First-principles data

crystal & space group & system & method & remark & result & observed \\
\hline
V5Te4 & I4/m & at 1.5 GPa & PET-OMat-S (machine-learned potential) & - & average volume per atom 20 Å3/atom & - \\
ZnHgAs2P2 & C2 & C2 order with 50% unlike pairs & SCAN+rVV10 & doubtful: it includes the strain energy of another functional's geometry & enthalpy of formation 0.0 eV/atom & - \\
CoRhAl & F4̄3m & - & DFT (r2SCAN) & - & enthalpy of formation -0.2 eV/atom & - \\
Ta₂PdS₆ & C2/m & +3% (100) biaxial strain, out-of-plane dimension fixed & r²SCAN+D3(BJ) & - & calculated electronic band gap 0.2 eV & Ta2PdS6 (C2/m): band gap = 0.82 eV (nanostructure, 3 layers) \\
MgHg₂Be₂Te₅ & R3m & pressure: 1 GPa & hybrid DFT (HSE06) & - & calculated electronic band gap 1.4 eV & - \\
YbNiIn2 & Cmcm & -1% uniaxial strain along [010] & DFT (r2SCAN) & - & mean density of states in a window of roughly ±0.2 eV centred on EF 2.311 states/eV per atom; elastic strain energy 0.380 meV per atom; tension-positive uniaxial stress -0.753 GPa & - \\
TiCo6Si5 & Cmmm & at 6 GPa & hybrid DFT (HSE06) & - & mean density of states in a window of roughly ±0.4 eV centred on EF 0.153 states/eV per atom; spin polarization near EF 98.60 %; largest local spin magnetic moment μ_spin 1.224 μB & - \\
Pd₂MnGa & Fm3̄m & lattice parameters set to Co₂MnGa values & DFT-LDA & - & magnetization M 0.9 μB per atom & - \\
Bi₆GeTe₃Se₂ & C2/m & - & DFT (PBEsol) & - & lowest optical-branch frequency at the BZ center (negative for an imaginary mode) 27.90 cm-1 & - \\
zinc-blende BeSe & F-43m & -3% biaxial strain in the (111) plane & hybrid DFT (HSE06) & - & average volume per atom 16 Å3/atom & - \\
Cu2IrAl3 & P4/mmm & - & LDA (VWN) & - & mean density of states in a window of roughly ±0.2 eV centred on EF 0.325 states/eV per atom & - \\
PdFe & Pm-3m & - & DFT-LDA & not the ground state; without LO-TO splitting & ω_max(Γ) 192 cm-1 & - \\
LaAlSiO & P6₃mc & pressure: 7.5 GPa & DFT (r2SCAN) & - & average volume per atom 18 Å3/atom & - \\
Ti₃Pd₂PtIn₃ & P6̄2m & - & DFT (r2SCAN) & - & magnetization M 0.2 μB per atom & - \\
OsO₂F₄ & P6₁ & +1.5% (0001) biaxial strain, out-of-plane dimension fixed & DD-RSH-CAM & - & calculated min. direct gap 6.183 eV & - \\
GeTiSe₃ & R3̄ & pressure: 4.5 GPa & rev-vdW-DF2 & - & mean density of states in a window of roughly ±0.2 eV centred on EF 0.509 states/eV per atom; largest local spin magnetic moment μ_spin 0.000 μB & - \\
Hf2TiTe6 & C2/m & - & rev-vdW-DF2 & - & enthalpy of formation -0.8 eV/atom & - \\
PbZn₂SnS₄ & Pmmm & - & DFT-LDA & doubtful: it includes the strain energy of another functional's geometry & enthalpy of formation -0.4 eV/atom & - \\
Li₇NbO₆ & R3 & +2% (112̄0) biaxial strain, out-of-plane dimension fixed & DFT (PBEsol) & doubtful & CBM effective mass 2.58 m0 & - \\
Y₃Zn₄Al₂ & C2/m & - & DFT (r2SCAN) & - & average volume per atom 20 Å3/atom & - \\
Cu₂MnSiSSe₃ & Cm & - & DFT (r2SCAN) & - & enthalpy of formation -0.6 eV/atom & - \\
Nb2Ir5Mn & Amm2 & - & PET-OMat-S (machine-learned potential) & - & enthalpy of formation -0.5 eV/atom & - \\
Ba3BiAs4 & Immm & +2.25% uniaxial strain along [001] & DFT (PBEsol) & - & elastic strain energy 2.142 meV per atom; tension-positive uniaxial stress 0.987 GPa & - \\
Nb3W6Ta2Mo & Immm & at 3 GPa & DFT (r2SCAN) & - & mean density of states in a window of roughly ±0.4 eV centred on EF 0.562 states/eV per atom & - \\